{"compound": "AsSeCl", "space_group": "P21/m", "method": "r2SCAN+D3(BJ)", "volume [Å³ per atom]": 24.6}
{"compound": "Sr2Ni2Ru2Si3Ge", "space_group": "C2", "system": "-1.5% biaxial strain in the (001) plane", "method": "PET-OMat-S (machine-learned potential)", "volume [Å³ per atom]": 17.5}
{"compound": "CaPd2Sb", "space_group": "R-3m", "method": "GGA-PBEsol", "volume [Å³ per atom]": 20.9}
{"compound": "NbFeNiGa", "space_group": "I-4m2", "method": "HSE", "volume [Å³ per atom]": 13.3}
{"compound": "SnSi5N8", "space_group": "Pm", "method": "r²SCAN", "volume [Å³ per atom]": 11.3}
{"compound": "SrPt2GeAl", "space_group": "I-4m2", "method": "rev-vdW-DF2", "volume [Å³ per atom]": 20.1}
{"compound": "Al2Ga2PAs3", "space_group": "Pmm2", "method": "HSE", "volume [Å³ per atom]": 22.3}
{"compound": "CoNiCuSn2", "space_group": "P3m1", "method": "vdW-DF-cx", "volume [Å³ per atom]": 15.8}
{"compound": "SnPtS2Se2", "space_group": "C2", "method": "PET-OMAD-S (machine-learned potential)", "volume [Å³ per atom]": 23.2}
{"compound": "Pd2Ni4ZnCd5", "space_group": "I4/mmm", "system": "external pressure of 6 GPa", "method": "GGA-PBEsol", "volume [Å³ per atom]": 14.1}
{"compound": "MgLa2TiO6", "space_group": "C2/m", "system": "+1.2% uniaxial strain along [001]", "method": "GGA-PBEsol", "volume [Å³ per atom]": 12.0, "experiment": "unstrained MgLa2TiO6 (P21/c): volume = 12.10 Å³/atom (diffraction)"}
{"compound": "Cd2Sn2As3Sb", "space_group": "C2", "method": "optB88-vdW", "volume [Å³ per atom]": 30.9}